DFT results

We ran PET-OMAD-S (machine-learned potential) on TaSi2C3 [I-4m2] and found that its V/N is 11.6 Å³ per atom.

We ran GGA-PBEsol on AlB2-type TiB$_{2}$ (-1.2% uniaxial strain parallel to [1$\bar{1}$00]) and found that its V/N is 8.3 Å³ per atom. Measurements on unstrained TiB2 (P6/mmm) find a volume of 8.59 Å³/atom (diffraction).

We ran GGA-PBE on face-centered cubic Pt and found that its V/N is 15.6 Å³ per atom. As measured, it has a volume of 15.09 Å³/atom (diffraction).

We ran GGA-PBEsol on ordered NaBr$_{0.75}$Cl$_{0.25}$ [Pm$\bar{3}$m, #221] and found that its V/N is 24.9 Å³ per atom.

We ran GGA-PBEsol on Ni$_{3}$Sc$_{2}$S$_{2}$ [R$\bar{3}$m, #166] and found that its V/N is 14.5 Å³ per atom.

When B1 ScSe (+1.5% uniaxial strain parallel to [110]) is calculated with GGA-PBE, the V/N is 20.7 Å³ per atom. Measurements on unstrained ScSe (Fm-3m) find a volume of 20.09 Å³/atom (diffraction).

We ran GGA-PBE on AlB2-type YB$_{2}$ [P6/mmm, #191] and found that its V/N is 12.1 Å³ per atom. Measurements on YB2 (P6/mmm) find a volume of 12.12 Å³/atom (diffraction).

We ran PET-OMAD-S (machine-learned potential) on Ga$_{3}$P$_{2}$Sb [I$\bar{4}$m2, #119] and found that its V/N is 22.6 Å³ per atom.

When ceria (CeO2) [Fm-3m] is calculated with PET-OMat-S+D3(BJ) (machine-learned potential), the V/N is 13.4 Å³ per atom. When it is measured, the volume is 13.20 Å³/atom (diffraction).

We ran r²SCAN on LaIn3 [Pm-3m] (+4.5% uniaxial strain along [110]) and found that its V/N is 27.7 Å³ per atom.

We ran GGA-PBEsol on TiWN [P3m1, #156] and found that its V/N is 11.9 Å³ per atom.

When CaZnC2O6 [R-3] is calculated with GGA-PBEsol, the V/N is 10.6 Å³ per atom.